formula & space group & functional & bulk modulus B [GPa] & expt. \\
\hline
Sc4Hf3O12 & P-1 & r²SCAN & 197 & - \\
K3SbTe3 & P213 & r2SCAN+rVV10 & 13 & - \\
Ba2YGaO5 & P21/c & r²SCAN & 81 & - \\
ScHf3Ni2 & Fd-3m & r²SCAN & 111 & - \\
MgGaAlO4 & P4122 & r²SCAN & 206 & - \\
As2S3 & P63 & r2SCAN+rVV10 & 18 & As2S3 (amorphous): bulk modulus = 13 GPa (adiabatic) \\
FeN & P63mc & r²SCAN & 167 & FeN (P63/mmc): bulk modulus = 198 GPa (synchrotron powder XRD in a diamond anvil cell) \\
Cs5NiO4 & Pbca & r2SCAN+U & 18 & - \\
tetragonal BiOI & - & r²SCAN & 25 & - \\
BaSeO3 & R3m & r²SCAN & 37 & - \\
LiLa2VO6 & C2 & r²SCAN & 106 & - \\
Mo3B2S9 & P-62m & r2SCAN+rVV10 & 48 & - \\
CuBe6 & R-3 & r²SCAN & 136 & - \\
Ti3Be2C4 & R-3m & r²SCAN & 247 & - \\
beta-HfMo2O8 & C2/c & r²SCAN & 107 & - \\
Tb5Fe12As7 & P4/mmm & r²SCAN & 96 & - \\
TlAgMn3Te4 & Ima2 & r2SCAN+rVV10 & 22 & - \\
antiperovskite Sr3SbN & Pm-3m & r2SCAN+rVV10 & 52 & - \\
NaTlS & Pnma & GGA-PBEsol & 31 & - \\
Ta9W & P4/m & r²SCAN & 212 & - \\
Be3MnS4 & I-42m & r²SCAN & 86 & - \\
BiIn2S4 & Imma & r2SCAN+rVV10 & 61 & - \\
Be4SeO7 & P63mc & r²SCAN & 204 & - \\
Ba2BeTe3 & Pnma & r²SCAN & 32 & - \\